DFT results

Crystal, Space group, System, measured, Functional, Remark, Result
orthorhombic ZrS3, "Cmcm, orthorhombic", at 3 GPa, "ZrS3 (ZrSe3 type, P21/m) at ambient pressure: smallest direct gap = 2.57 eV (single crystal, E perpendicular to b, optical absorption)", DD-r²SCANH, -, theoretical min. direct gap 1.834 eV
LuInSn2, P4/nmm, +4.5% shear strain between [110] and [001], -, r²SCAN, -, average distance from each atom to its closest neighbor 3.092 Å; smallest first-neighbour distance of tin 3.090 Å; distance from tin to the furthest atom in its first coordination sphere 3.491 Å
tetragonal VNb2N3, "I4/mmm, tetragonal", -, -, PBEsol, -, a-axis lattice constant 3.046 Å; length of lattice vector c 12.84 Å; density 7.771 g/cc; average distance from each atom to its closest neighbor 2.087 Å
hcp Cu, -, -, "Cu (Fm-3m): volume = 11.49 Å³/atom (180 K, diffraction)", r²SCAN, -, volume 11.6 Å3/atom
hexagonal ZrHfSbP, "P-6m2, hexagonal", on the lattice of HfZrAsP, -, PET-MAD-S 1.6 (machine-learned potential), -, K0 163 GPa
SnGe2STe2, P-3m1, at 1 GPa, -, r²SCAN, -, volumetric strain -1.795 %
orthorhombic HgPbSe2, "Amm2, orthorhombic", at 1 GPa, -, r²SCAN+rVV10, -, a-axis lattice constant 4.331 Å; cell parameter along the b axis 4.003 Å; length of lattice vector c 11.83 Å; density 9.160 g/cc; average distance from each atom to its closest neighbor 2.833 Å; smallest first-neighbour distance of selenium 2.711 Å
orthorhombic GaAl2P2As, "Imm2, orthorhombic", -, -, WC, -, volume 21.5 Å3/atom
tetragonal LaSb, "P4/mmm, tetragonal", on the lattice of PuSb, -, optB86b-vdW, -, D(E) averaged from about 0.2 eV below to about 0.2 eV above EF 0.799 states/eV per atom; average electron speed at the Fermi level 3.577 10⁵ m/s
cubic TaS2, "Pa-3, cubic", -, TaS2 (Fmm2): volume = 35.06 Å³/atom (diffraction), r²SCAN+D3(BJ), -, volume 18.3 Å3/atom
MnFe4Al3, P4/mmm, +1% uniaxial strain along [001], -, LDA, doubtful, volume 10.9 Å3/atom
wurtzite CdTe, -, -, "CdTe (zincblende, F-43m): bulk modulus = 42 GPa", PBEsol, -, K0 42 GPa
monoclinic Pd2Nb3TaSi4, "Cm, monoclinic", -, -, PBEsol, -, formation energy -0.72 eV/atom
rhombohedral Zr2Hf3C4N, "R3m, rhombohedral", -, -, PBEsol, -, formation energy -1.19 eV/atom
orthorhombic NiFe, "Pmma, orthorhombic", -, "Fe0.5Ni0.5 (alloy, Fm-3m): ordered moment = 2.54 μB (single crystal, for Fe, 300 K, disordered, neutron scattering)", mBEEF, -, D(E) averaged from about 0.2 eV below to about 0.2 eV above EF 0.637 states/eV per atom; average electron speed at the Fermi level 4.022 10⁵ m/s; spin polarization ratio near the Fermi energy -54.30 %; highest spin magnetic moment among all atomic sites 2.894 μ_B
tetragonal AlBa4, "I4/m, tetragonal", -, -, r²SCAN+SOC, -, volume 52.6 Å3/atom
In2SeS, P21/m, -, -, r²SCANh, -, theoretical min. direct gap 1.499 eV
monoclinic CaO6Br2, "C2/c, monoclinic", -, "CaO6Br2 (phase not stated): formation enthalpy = -171.8 kcal/mol, or -0.8278 eV/atom", SevenNet-0 (machine-learned potential), -, formation energy -0.71 eV/atom
rhombohedral Sc2CoO, "R-3m, rhombohedral", -, -, HSE06, -, volume 13.5 Å3/atom
orthorhombic W3Ti2Ta3, "Immm, orthorhombic", +1.6% uniaxial strain along [001], -, HSE06, -, volume 17.0 Å3/atom
CdS2O7, P-1, -, -, DD-PBE0, -, theoretical band gap 8.82 eV
orthorhombic AuPtCa2, "Amm2, orthorhombic", "+2.4% uniaxial strain along [100], other dimensions held", -, PBEsol, -, D(E) averaged from about 0.2 eV below to about 0.2 eV above EF 0.355 states/eV per atom; average electron speed at the Fermi level 6.768 10⁵ m/s; E_strain 3.910 meV/atom; uniaxial tensile stress (negative in compression) 2.256 GPa
Zr6C2O, P42/mnm, -, -, CHGNet 0.3.0 (machine-learned potential), -, c11 84.61 GPa; c12 176.7 GPa; c13 118.0 GPa; c33 195.2 GPa; c44 30.92 GPa
rhombohedral Rh3Li2NaS6, "R-3, rhombohedral", -, -, MACE-MPA-0+D3(BJ) (machine-learned potential), -, formation energy -0.90 eV/atom